DFT results

hexagonal InGaTe3 (space group P63/mmc) was studied in DFT-r2SCAN (remark: doubtful), where its arithmetic mean of the Voigt and Reuss shear moduli equals 10.68 GPa, its Young's modulus (Voigt–Reuss–Hill average) equals 29.68 GPa, its c11 equals 59.57 GPa, its c12 equals 52.69 GPa, its c13 equals 23.53 GPa and its c33 equals 82.65 GPa. When GaAs (F-43m) is measured, the shear modulus is 48.8 GPa (zincblende, isotropic polycrystal average), the Young's modulus is 117 GPa, the C11 is 118.77 GPa (zincblende, single crystal, 298 K, adiabatic), the C12 is 53.2 GPa (zincblende, single crystal, pure), the C44 is 59.5 GPa (cubic) and the Poisson's ratio is 0.24. Within PET-OMat-S (machine-learned potential), zinc blende gallium arsenide is found to have an arithmetic mean of the Voigt and Reuss shear moduli of 38.29 GPa, a Young's modulus (Voigt–Reuss–Hill average) of 94.42 GPa, a c11 of 95.18 GPa, a c12 of 40.85 GPa, a c44 of 48.19 GPa and a Poisson's ratio (Voigt–Reuss–Hill average) of 0.233. Within SevenNet-l3i5 (machine-learned potential), Ba3CdP2O (space group P4/mmm) is found to have an arithmetic mean of the Voigt and Reuss shear moduli of 13.12 GPa, a Young's modulus (Voigt–Reuss–Hill average) of 34.45 GPa, a c11 of 45.65 GPa, a c12 of 18.12 GPa, a c13 of 16.24 GPa and a c33 of 95.67 GPa. Within SevenNet-0 (machine-learned potential), HfAlC2 (space group R-3m) is found to have an arithmetic mean of the Voigt and Reuss shear moduli of 110.3 GPa, a Young's modulus (Voigt–Reuss–Hill average) of 283.2 GPa, a c11 of 414.6 GPa, a c12 of 158.3 GPa, a c13 of 123.9 GPa and a c33 of 339.0 GPa. Experiment gives In (I4/mmm) at ambient pressure a Young's modulus of 10.8 GPa (annealed), a Poisson's ratio of 0.4498 (293 K), a longitudinal speed of sound of 2.56 km/s (polycrystal, 293 K) and a transverse speed of sound of 0.91 km/s. Experiment gives In (face-centred tetragonal, I4/mmm) at ambient pressure a shear modulus of 3.73 GPa and a Debye temperature of 108.8 K (0 K). orthorhombic indium (space group Cmme) (at 1 GPa) was studied in CHGNet 0.3.0 (machine-learned potential) (remark: doubtful), where its arithmetic mean of the Voigt and Reuss shear moduli equals 3.63 GPa, its Young's modulus (Voigt–Reuss–Hill average) equals 10.59 GPa, its Poisson's ratio (Voigt–Reuss–Hill average) equals 0.459, its longitudinal acoustic velocity (polycrystalline average) equals 2.606 km s⁻¹, its transverse wave speed c_T in a polycrystalline solid equals 0.716 km s⁻¹ and its elastic Debye temperature θ_D equals 81.13 K. When Te (P3221) is measured, the shear modulus is 16 GPa (trigonal), the Young's modulus is 43 GPa (trigonal), the C11 is 34.4 GPa (trigonal, single crystal, 298 K), the C12 is 8.6 GPa (trigonal, single crystal) and the C13 is 25.7 GPa (single crystal). Within DFT-PBE, tellurium-I is found to have an arithmetic mean of the Voigt and Reuss shear moduli of 14.74 GPa, a Young's modulus (Voigt–Reuss–Hill average) of 35.74 GPa, a c11 of 28.81 GPa, a c12 of 6.94 GPa and a c13 of 19.64 GPa. rhombohedral TiNbNi4Al2 (space group R-3m) was studied in PET-OMat-S (machine-learned potential), where its arithmetic mean of the Voigt and Reuss shear moduli equals 53.19 GPa, its Young's modulus (Voigt–Reuss–Hill average) equals 144.7 GPa, its c11 equals 261.9 GPa, its c12 equals 130.1 GPa, its c13 equals 123.8 GPa and its c33 equals 272.6 GPa. Within PET-OMat-S (machine-learned potential), TaNbO4 (space group Cmmm) is found to have an arithmetic mean of the Voigt and Reuss shear moduli of 95.10 GPa, a Young's modulus (Voigt–Reuss–Hill average) of 251.0 GPa, a Poisson's ratio (Voigt–Reuss–Hill average) of 0.320, a longitudinal acoustic velocity (polycrystalline average) of 6.831 km s⁻¹, a transverse wave speed c_T in a polycrystalline solid of 3.518 km s⁻¹ and an elastic Debye temperature θ_D of 509.9 K. Within MEAM (force field), orthorhombic Mn2CrCo (space group Pmm2) is found to have an arithmetic mean of the Voigt and Reuss shear moduli of 34.81 GPa, a Young's modulus (Voigt–Reuss–Hill average) of 97.52 GPa, a Poisson's ratio (Voigt–Reuss–Hill average) of 0.401, a longitudinal acoustic velocity (polycrystalline average) of 5.210 km s⁻¹, a transverse wave speed c_T in a polycrystalline solid of 2.119 km s⁻¹ and an elastic Debye temperature θ_D of 313.5 K. tetragonal Ga4AlP5 (space group I-4) was studied in PET-OMat-S (machine-learned potential), where its arithmetic mean of the Voigt and Reuss shear moduli equals 49.40 GPa, its Young's modulus (Voigt–Reuss–Hill average) equals 121.9 GPa, its c11 equals 132.8 GPa, its c12 equals 43.07 GPa, its c13 equals 53.13 GPa and its c33 equals 122.8 GPa. Within DFT-r2SCAN, half-Heusler ZrPdSn (remark: doubtful: the cell isn't fully relaxed) is found to have an arithmetic mean of the Voigt and Reuss shear moduli of 61.57 GPa, a Young's modulus (Voigt–Reuss–Hill average) of 159.5 GPa, a c11 of 199.1 GPa, a c12 of 95.15 GPa, a c44 of 68.96 GPa and a Poisson's ratio (Voigt–Reuss–Hill average) of 0.295. Within PET-MAD-S 1.6 (machine-learned potential), monoclinic Al4PAs3 (space group Cm) is found to have an arithmetic mean of the Voigt and Reuss shear moduli of 41.69 GPa, a Young's modulus (Voigt–Reuss–Hill average) of 104.4 GPa, a Poisson's ratio (Voigt–Reuss–Hill average) of 0.253, a Vickers hardness H_V from an empirical formula of 6.295 GPa, a longitudinal acoustic velocity (polycrystalline average) of 6.102 km s⁻¹ and a transverse wave speed c_T in a polycrystalline solid of 3.510 km s⁻¹. trigonal Mg4CdCoO6 (space group P-3m1) was studied in PET-OMat-S (machine-learned potential), where its arithmetic mean of the Voigt and Reuss shear moduli equals 81.30 GPa, its Young's modulus (Voigt–Reuss–Hill average) equals 205.1 GPa, its c11 equals 266.0 GPa, its c12 equals 84.63 GPa, its c13 equals 74.40 GPa and its c33 equals 289.6 GPa. Within PET-OMat-S (machine-learned potential), rhombohedral Hg7Se2Te5 (space group R3m) is found to have an arithmetic mean of the Voigt and Reuss shear moduli of 14.21 GPa, a Young's modulus (Voigt–Reuss–Hill average) of 37.41 GPa, a c11 of 57.05 GPa, a c12 of 22.84 GPa, a c13 of 21.33 GPa and a c33 of 60.93 GPa. orthorhombic B3As2Sb (space group Imm2) was studied in DFT-PBE, where its arithmetic mean of the Voigt and Reuss shear moduli equals 107.6 GPa, its Young's modulus (Voigt–Reuss–Hill average) equals 247.6 GPa, its Poisson's ratio (Voigt–Reuss–Hill average) equals 0.151, its Vickers hardness H_V from an empirical formula equals 16.24 GPa and its longitudinal acoustic velocity (polycrystalline average) equals 6.912 km s⁻¹. Within MACE-MPA-0 (machine-learned potential), hexagonal Zn4Bi3Sb (space group P-6m2) is found to have an arithmetic mean of the Voigt and Reuss shear moduli of 8.85 GPa, a Young's modulus (Voigt–Reuss–Hill average) of 25.07 GPa, a c11 of 56.29 GPa, a c12 of 45.71 GPa, a c13 of 45.04 GPa and a c33 of 67.24 GPa.